formula  space group  case  functional  remark  result  expt.
NH4SnI3  Pnma  -  r²SCAN+rVV10  -  V/N 22.7 Å³ per atom  -
ErNaO6Ti2  Pmc21  -  r²SCAN  -  bulk modulus 165 GPa  -
C2Ge2NbTi3 (10-10)  P3m1  -  the study of adsorption in HSE06+D4 (starting from r²SCAN's structures)  on one of two sides that nearly tie  OH adsorption energy (HSE06+D4) -1.25 eV  -
Al2IrO6  P42/mnm  neutral O vacancy  r²SCAN  -  net magnetic moment of the vacancy supercell relative to the pristine supercell 0.11 Bohr magnetons  -
IPr2Zn2  P63/mmc  -  r²SCAN+rVV10  -  E_form -0.75 eV atom⁻¹  -
ordered Hg0.25Cd0.75S (310)  P-43m  -  r²SCAN+rVV10  perhaps lowered by a distortion  γ_surf 0.59 J/m2  -
Al4C6Zr3  R-3m  neutral vacancy on the C sublattice, at the C-rich extreme  r²SCAN  -  ΔEf 0.02 eV  -
ordered Hf0.5Zr0.5O2  P21/c  -  r²SCAN  -  modulus of elasticity in shear 104 GPa; elastic modulus (E) 269 GPa  -
wolframite-type FeO4W  -  -  r²SCAN+rVV10  -  E_form -2.08 eV atom⁻¹  formation enthalpy -1155 kJ/mol (298 K)
Al2N3Y  Cmc21  Cu interstitial  the study of a defect (r²SCAN, against HSE06's band edges)  -  E_form (mid-gap Fermi level, growth conditions favoring the defect) 3.17 eV; interstitial formation energy at mid-gap (elemental reference) 3.17 eV  -
rock-salt NV  Fm-3m  -  r²SCAN  -  V/N 8.9 Å³ per atom  volume 8.77 Å³/atom (diffraction)
CaGeMgO4 olivine  -  -  r²SCAN+U ΔSCF, scaled to measurement  -  estimated lowest 4f→5d absorption energy of Ce³⁺ 3.28 eV  -
GaHf23N12  Pmm2  -  PBEsol  -  V/N 15.1 Å³ per atom  -
Cu2GaSr  R-3m  -  r²SCAN+rVV10  -  bulk modulus 63 GPa  -
Cu2MgSe4Si  Pmn21  -  HSE06  -  calculated Eg (direct) 2.11 eV; calculated band gap in the presence of spin-orbit coupling 2.08 eV  -
CdMg2O3  P-3m1  element: H  the filling of voids (r²SCAN)  -  hydrogen atoms accommodated per host formula unit 2  -